## SnZnO2 [P4mm]
LDA results
remark: without LO-TO splitting
highest Γ-point phonon frequency: 548 cm^-1

## HfZrO4 [P-4m2]
MS2 results
remark: without LO-TO splitting
highest Γ-point phonon frequency: 660 cm^-1

## CdPbTe2 [R-3m]
PET-MAD-S 1.6 (machine-learned potential) results
remark: without LO-TO splitting
highest Γ-point phonon frequency: 113 cm^-1

## cubic VC, +0.8% biaxial strain in the (001) plane
GGA-PBEsol results
remark: without LO-TO splitting
highest Γ-point phonon frequency: 577 cm^-1

## TaTe2, atomically thin sheet
GGA-PBE results
remark: without LO-TO splitting
highest Γ-point phonon frequency: 203 cm^-1

## LiBaBiTeO6 [F-43m]
SevenNet-l3i5 (machine-learned potential) results
remark: without LO-TO splitting
highest Γ-point phonon frequency: 693 cm^-1

## Ga2InP2As [P3m1]
PET-MAD-S 1.6 (machine-learned potential) results
remark: without LO-TO splitting
highest Γ-point phonon frequency: 356 cm^-1

## Sc8O8STe3 [P4/mmm]
MACE-MPA-0 (machine-learned potential) results
remark: without LO-TO splitting
highest Γ-point phonon frequency: 543 cm^-1

## BaCaSn2O6 [P4/mmm]
MACE-MPA-0 (machine-learned potential) results
remark: without LO-TO splitting
highest Γ-point phonon frequency: 746 cm^-1

## 4H-ZnS
PBE+D3(BJ) results
remark: without LO-TO splitting
highest Γ-point phonon frequency: 346 cm^-1
expt.: ZnS (F-43m): highest zone-centre phonon = 277 cm⁻¹ (Raman scattering at room temperature)

## BaSe3 [P-421m]
GGA-PBEsol results
remark: without LO-TO splitting
highest Γ-point phonon frequency: 243 cm^-1

## 1T-HfS2 [P-3m1]
LDA results
remark: without LO-TO splitting
highest Γ-point phonon frequency: 335 cm^-1
expt.: highest zone-centre phonon = 338 cm⁻¹ (Raman at room temperature)

## Cs2SnClI5 [I4mm], at 4 GPa
GGA-PBE results
remark: without LO-TO splitting
highest Γ-point phonon frequency: 254 cm^-1

## PbCa2H6 [P-3m1]
GGA-PBE results
remark: without LO-TO splitting
highest Γ-point phonon frequency: 968 cm^-1

## ordered Ta0.25Nb0.75P [Pmm2]
MACE-MPA-0 (machine-learned potential) results
remark: without LO-TO splitting
highest Γ-point phonon frequency: 294 cm^-1

## Ga4Li12SO11 [Amm2]
GGA-PBEsol results
remark: without LO-TO splitting
highest Γ-point phonon frequency: 693 cm^-1